First-principles data

Formula, Space group, System, experimental value, Method, Remark, Result
K2NiF4, I4/mmm, +1.5% shear strain between [100] and [001], -, PBE+U, -, net magnetic moment 0.0 μB per atom
ordered YSc0.5In0.5N2, I4/mmm, (110) in-plane biaxial strain of +2%, -, PBE, -, "energy relative to the unstrained cell 11.50 meV/atom; mean in-plane stress, positive in tension 6.576 GPa"
ZrNi6Ge6, P6/mmm, -, -, PBE, -, formation energy -0.4 eV per atom
WN2, P-6m2, "+2% uniaxial strain along [1-100], other dimensions held", -, PBE, -, lowest optical phonon at the zone centre (negative if imaginary) 537.3 cm⁻¹; mean electronic relative permittivity 14.07; long-wavelength refractive index (mean over directions) 3.752
AlBN2, P3m1, "+4.5% biaxial strain parallel to (0001), zero out-of-plane strain", -, PBE, -, "energy relative to the unstrained cell 52.00 meV/atom; mean in-plane stress, positive in tension 20.80 GPa"
L12 AgAu3, -, (001) in-plane biaxial strain of +0.5%, -, r2SCAN, -, volume 17 Å³ per atom
Ta2W3VC6, Cm, (010) in-plane biaxial strain of -3%, -, PET-MAD-S 1.6 (machine-learned potential), -, volume 10 Å³ per atom
CaMgCr4O8, Pmmn, -, -, PBE+U, -, lattice constant a 5.941 Å; lattice constant b 10.77 Å; lattice constant c 5.097 Å
ordered WSe1.5Te0.5, -, two-dimensional crystal, -, HSE06, -, theoretical smallest direct gap 1.854 eV
FePt3Ni2, Pmmm, (001) in-plane biaxial strain of +1%, -, PET-OMat-S (machine-learned potential), -, volume 14 Å³ per atom
γ-alane, -, -, "a = 5.381, b = 7.356, c = 5.775 Å (synchrotron X-ray powder diffraction, on the paper's own axes); AlH3 (α, R-3c): density 1.477 g/cm³", PBEsol, -, lattice constant a 5.425 Å; lattice constant b 7.355 Å; lattice constant c 5.751 Å; density 1.303 g/cm³; mean distance to the nearest neighbour 1.713 Å; shortest distance from Al to its first shell of neighbours 1.692 Å
Ga4N, Pm-3m, in the unit cell of Fe4N, -, vdW-DF-C09, -, density of states within about 0.2 eV of the Fermi level 0.323 states/eV per atom
NaAuTe, P63/mmc, -, -, PBE, -, formation energy -0.5 eV per atom
ordered Sc0.6In0.4N, I4/mmm, "+1.5% biaxial strain parallel to (001), zero out-of-plane strain", -, PET-MAD-S 1.6 (machine-learned potential), -, lowest optical phonon at the zone centre (negative if imaginary) 111.1 cm⁻¹
monoclinic indium monoselenide, -, -, InSe (phase not stated): density 5.55 g/cm³, PBE+D3(BJ), -, lattice constant a 11.85 Å; lattice constant b 4.128 Å; lattice constant c 4.504 Å; density 6.252 g/cm³; mean distance to the nearest neighbour 2.683 Å; β of the conventional cell 110.8 °
rock-salt scandium bismuthide, -, -, -, PBE, without LO-TO splitting, highest zone-center phonon frequency 183 cm⁻¹
CsLiSO, P3m1, in the unit cell of RbLiSO, -, PBE+SOC, doubtful, hole mass (harmonic mean over directions) 4.401 m_e
ordered Sn0.75Ge0.25O, Cm, at a pressure of 2 GPa, -, HSE06@PBE, -, theoretical smallest direct gap 2.408 eV
LiCuS, F-43m, -, -, PBEsol+D3(BJ), without LO-TO splitting, highest zone-center phonon frequency 428 cm⁻¹
body-centered cubic tantalum, -, "+2.4% strain along [110], no Poisson relaxation", -, SevenNet-l3i5 (machine-learned potential), -, "energy relative to the unstrained cell 6.804 meV/atom; uniaxial stress, positive in tension 4.763 GPa"
AlGa3Sb3As, Cm, -, -, r2SCAN, -, formation energy -0.3 eV per atom
InB3P2Sb2, Pm, -, -, MACE-MPA-0 (machine-learned potential), -, bulk modulus 59 GPa
hcp cobalt, -, -, "saturation moment per atom 1.72 μB (single crystal, Magnetization curves down to 2.4 K)", PBE, -, net magnetic moment 1.6 μB per atom
In3GaTe2Se2, -, "sheet, +2% uniaxial strain in its plane, at right angles to a shortest lattice vector", -, PBEsol, -, "hole mass (harmonic mean over directions) 0.230 m_e; energy relative to the unstrained cell 1.765 meV/atom; uniaxial stress, positive in tension 0.925 N/m"
Ga2Se3 (gallium(III) selenide), R-3c, at a pressure of 0.5 GPa, -, PBE, -, density of states at the Fermi level 0.025 states/eV per atom
NaYF4 (sodium yttrium fluoride), R-3m, -, -, PET-MAD-S 1.6 (machine-learned potential), -, elastic constant C44 30.80 GPa; Poisson's ratio (Hill average) 0.237; longitudinal speed of sound in a polycrystal 5.323 km/s; transverse speed of sound in a polycrystal 3.126 km/s; elastic Debye temperature 430.2 K
Pb2TiSnO6, Fm-3m, -1% uniaxial strain along [110], -, PBE, doubtful, mean electron effective mass 0.31 electron masses
YScN2, P4/mmm, -, -, LDA, -, volume 13 Å³ per atom
Cu3TaSe4 (copper tantalum selenide), P-43m, in the unit cell of Cu3TaS4, -, PBE, -, lowest optical phonon at the zone centre (negative if imaginary) 73.03 cm⁻¹; mean electronic relative permittivity 7.688; long-wavelength refractive index (mean over directions) 2.773; birefringence (extraordinary less ordinary index) 0.000
ordered W0.5Mo0.5S1.25Se0.75, -, two-dimensional crystal, -, PBEsol+SOC, -, theoretical smallest direct gap 1.444 eV
bcc thallium, -, -, "density 11.75 g/cm³ (β, bcc, high-temperature phase, actual measurement temperature unclear), a = 3.882 Å (β, cI2)", PBEsol, -, density 11.89 g/cm³; mean distance to the nearest neighbour 3.335 Å; lattice constant a 3.851 Å; shortest distance from Tl to another atom 3.335 Å
Ni2PdIn3, Cmmm, (001) in-plane biaxial strain of +3%, -, LDA (VWN), -, density of states within about 0.2 eV of the Fermi level 0.553 states/eV per atom